Calculated properties

formula & symmetry & case & method & result & expt. \\
\hline
titanium mononitride & P6$_3$/mmc & - & DFT (PBEsol) & lattice parameter along the a axis 2.906 Å; lattice constant c 10.50 Å; ρ 5.352 g/cm3; avg. NN distance r$_{NN}$ 2.119 Å; d$_{min}$(N–first shell) 2.107 Å; distance from N to its farthest first-shell neighbor 2.154 Å & TiN (cubic, Fm-3m): density = 5.4 g/cm³ (293 K) \\
W$_3$NbC$_2$N$_2$ & Pmm2 & - & r2SCAN meta-GGA & lattice parameter along the a axis 2.927 Å; b 5.687 Å; lattice constant c 5.054 Å; ρ 13.75 g/cm3; avg. NN distance r$_{NN}$ 2.180 Å; d$_{min}$(C–first shell) 2.150 Å & - \\
Sc$_3$Ga$_5$BAl$_3$N$_{12}$ & P31m & - & r2SCAN meta-GGA & lattice parameter along the a axis 5.518 Å; lattice constant c 10.31 Å; ρ 4.540 g/cm3; avg. NN distance r$_{NN}$ 1.874 Å; d$_{min}$(Ga–first shell) 1.909 Å; distance from Ga to its farthest first-shell neighbor 2.048 Å & - \\
orthorhombic perovskite scandium aluminate & - & +1.5% uniaxial strain along [001] & DFT (PBEsol) & lattice parameter along the a axis 5.210 Å; b 7.175 Å; lattice constant c 4.999 Å; ρ 4.263 g/cm3; avg. NN distance r$_{NN}$ 1.934 Å; d$_{min}$(Al–first shell) 1.896 Å & ScAlO3 (Pnma): a = 5.232, b = 7.205, c = 4.937 Å (283 K, diffraction, on the paper's own axes); unstrained ScAlO3 (perovskite, Pnma): density = 4.28 g/cm³ \\